- Ca2MoCuN2 in Pmmm: HSE06 theoretical band-gap energy 0.00 eV
- SrPtAs in I41md: OFR2 theoretical band-gap energy 0.00 eV; vs measured: SrPtAs (P63/mmc): band gap = 0 eV (a metal, no gap)
- HgCd3SeTe3 in R3m: CAM-B3LYP theoretical band-gap energy 2.73 eV
- Sr8Pt2PdAu in P-1: PBEsol theoretical band-gap energy 0.00 eV
- 2H β-GaSe: GW (G₀W₀@r²SCAN) theoretical band-gap energy 2.11 eV; vs measured: band gap = 2.0 eV
- β-SnTe: MS1 theoretical band-gap energy 0.00 eV; vs measured: band gap = 0.18 eV (NaCl type, 300 K)
- MoS2 in R-3m: HSE06 theoretical band-gap energy 0.00 eV
- In6GaSb2As5 in R3m: r²SCAN0 theoretical band-gap energy 0.59 eV
- LaMg in Cmcm: HSE06 (remark: doubtful: it relaxed to a cell whose proportions differ from the given one's by over 8%) theoretical band-gap energy 0.00 eV; vs measured: LaMg (Pm-3m): band gap = 0 eV (a metal, no gap)
- HfMo3Zr2C2N4 in Amm2: PBEsol theoretical band-gap energy 0.00 eV
- FeB-type ZrGe: HSE06 theoretical band-gap energy 0.00 eV; vs measured: band gap = 0 eV (metallic, no gap)
- Hf4RhAg in P4/mmm: r²SCAN+SOC theoretical band-gap energy 0.00 eV
- MgBeSe2 in Cm: HSE12s theoretical band-gap energy 3.76 eV
- Pt3B in P6322: vdW-DF-cx theoretical band-gap energy 0.00 eV
- MnHfF6 in Fm-3m: DD-r²SCANH theoretical band-gap energy 9.68 eV
- RbAgO2 in C2/c: r²SCANh theoretical band-gap energy 2.46 eV